Task: estimate the PBEsol result for a slab cut parallel to the (101) plane of Ni$_{2}$S$_{2}$Tl (about 7 Å thick, with Te for the outermost S).
Answer: ⟨d$_{NN}$⟩ 2.369 Å, thickness excluding van der Waals radii 6.532 Å and distance from a substituted site to the nearest host atom in the film 2.453 Å

Q: What does PBEsol give for BaS$_{3}$Zr [P3m1, No. 156]?
A: The mean atomic volume is 24.8 Å3/atom.

Q: What does vdW-DF-C09 give for the InO$_{3}$Sc (100) surface [C2/m, No. 12] (5.8 Å film)?
A: The ionization energy is 5.99 eV.

Q: What does PBEsol give for Si-site Ag (site 1 of 2) in GeO$_{8}$Si$_{3}$ [Immm, No. 71] (1 in 9)?
A: The substitution energy E$_{sub}$ is 10.32 eV.

Experiment gives Cu2Sb (P4/nmm) a formation enthalpy of -12.6 kJ/mol (298 K).
Task: estimate the PBEsol result for Cu$_{2}$Sb [P4/nmm, No. 129].
Answer: E$_{f}$ -0.01 eV atom⁻¹

Q: What does PBE give for a slab cut parallel to the (010) plane of Cu$_{2}$Ni (about 7 Å thick, with Al for the outermost Cu)?
A: The WF is 4.47 eV.

Experimentally, CdS (F-43m) has a volume of 24.81 Å³/atom (diffraction).
Task: estimate the PBE+D3 result for zinc-blende CdS.
Answer: mean atomic volume 25.0 Å3/atom

Q: What does RPBE give for GeSbScTe$_{4}$ [R3m, No. 160]?
A: The DOS near E$_{F}$ (about ±0.4 eV) is 0.130 states/eV per atom.

Q: What does PBEsol give for Si4Ge3C [P-43m]?
A: The DOS near E$_{F}$ (about ±0.4 eV) is 0.111 states/eV per atom and the formation energy referenced to the F$\bar{4}$3m phases of SiGe and SiC is 259.5 meV/atom.

Q: What does PBEsol give for In$_{2}$PSb [R3m, No. 160]?
A: The DOS near E$_{F}$ (about ±0.4 eV) is 0.085 states/eV per atom.

Q: What does PBE give for a slab cut parallel to the (010) plane of SiTi (about 10 Å thick, with Mo for the outermost Ti)?
A: The DOS near E$_{F}$ (about ±0.2 eV) is 0.885 states/eV per atom.

Task: estimate the rev-vdW-DF2 result for a freestanding sheet of MnPSe$_{3}$ [R$\bar{3}$, No. 148] (1 layer) (remark: not the ground state).
Answer: ⟨d$_{NN}$⟩ 2.322 Å, thickness excluding van der Waals radii 3.367 Å and lattice constant a 6.302 Å

Experimentally, the (110) surface of GaP (F-43m) has a surface energy of 0.94 J/m² ((110) face, fracture energy, fracture experiments).
Q: What does PBE give for the zinc-blende GaP (110) surface (7.8 Å film)?
A: The surface energy per unit area is 0.74 J/m^2.

Experimentally, Mg0.5Zn0.5O (alloy) has a band gap of 4.5 eV (film, metastable solid solution).
Q: What does PBEsol give for a neutral O-site vacancy (site 1 of 2) in MgO$_{2}$Zn [Pmc2$_{1}$, No. 26] (32-atom cell)?
A: The calculated maximum gap around the Fermi energy is 2.152 eV and the calculated HOMO-LUMO gap is 2.152 eV.

Task: estimate the PBEsol result for CoRu [P4/mmm, No. 123].
Answer: DOS near E$_{F}$ (about ±0.4 eV) 1.438 states/eV per atom and DOS spin polarization near E$_{F}$ 3.68 %

Task: estimate the LDA result for monoclinic AlGaO$_{3}$.
Answer: lattice constant a 11.91 Å, cell parameter along the b axis 2.939 Å, c-axis length 5.683 Å, crystal density 4.982 g/cc, ⟨d$_{NN}$⟩ 1.832 Å and β angle of the conventional unit cell 104.2 degrees